DFT results

With rev-vdW-DF2, we obtain for MoAl3 (space group I4/mmm) a volume of 15 Å³ per atom. Experiment gives MoAl3 (Cm) a volume of 15.11 Å³/atom (diffraction).

With DFT-PBE, we obtain for In2Ga (space group P-62m) a formation energy of 0.0 eV per atom.

Calculations on TiO2-II (space group Pbcn) ((100) plane strained biaxially by -2%) with PET-MAD-S 1.6 (machine-learned potential) yield a volume of 10 Å³ per atom. Experiment gives unstrained TiO2 (P42/mnm) a volume of 10.39 Å³/atom (diffraction).

Calculations on GdOBr (space group P4/nmm) (-3% biaxial strain in the (001) plane) with PBE+D3(BJ) yield a magnetic moment of 2.3 μB per atom.

With WC, we obtain for a 2D sheet of PbSnO2 (under an in-plane biaxial strain of +1.6%) a calculated smallest direct gap of 2.539 eV.

Calculations on TaC (space group P3m1) with DFT-PBE yield a volume of 14 Å³ per atom. When TaC (Fm-3m) is measured, the volume is 11.04 Å³/atom (diffraction).

With optB88-vdW, we obtain for HfSnS4 (space group Cmmm) (-0.75% [100] uniaxial strain) a density of states within about 0.2 eV of the Fermi level of 0.076 states/eV per atom.

With TPSS, we obtain for PtNi5 (space group P2/m) a density of states within about 0.2 eV of the Fermi level of 1.506 states/eV per atom, a spin polarisation near the Fermi level of -73.50 % and a largest spin moment on one atom of 0.734 μB.

With DFT-PBEsol, we obtain for LaYO3 (space group P3m1) (-1.2% biaxial strain in the (0001) plane) a lattice constant a of 3.734 Å, a lattice constant c of 5.998 Å, a density of 6.324 g/cm³, a mean distance to the nearest neighbour of 2.302 Å and a strain normal to the (0001) plane of 1.440 %.

With DFT-PBE, we obtain for LiAgFe2O4 (space group P2/m) a magnetic moment of 1.2 μB per atom.

Calculations on B2 AlPd (space group Pm-3m) (+0.8% uniaxial strain along [110]) with DFT-PBE yield a density of states within about 0.2 eV of the Fermi level of 0.327 states/eV per atom, an energy relative to the unstrained cell of 0.336 meV/atom and a uniaxial stress, positive in tension of 1.067 GPa.

With PET-MAD-S 1.6 (machine-learned potential), we obtain for ZrMoN2 (space group P-3m1) an elastic constant C44 of 201.2 GPa.

With DFT-PBEsol, we obtain for a sheet of GaS (+3% biaxial strain in its plane) an electron effective mass of 0.19 electron masses.

With PET-MAD-S 1.6 (machine-learned potential), we obtain for Pd2SeTe (space group P-6m2) ((0001) plane strained biaxially by +2%) a volume of 21 Å³ per atom.

With DFT-PBEsol, we obtain for a sheet of MoS2 (+2% biaxial strain in its plane) a mean distance to the nearest neighbour of 2.405 Å, a height between the outermost atoms of 3.077 Å, a shortest distance from Mo to its first shell of neighbours of 2.405 Å and a longest distance from Mo to its first shell of neighbours of 2.405 Å.

With DFT (LDA), we obtain for α-La (initial symmetry P63/mmc) a volume of 35 Å³ per atom. In experiments on it, the volume is 37.42 Å³/atom (diffraction).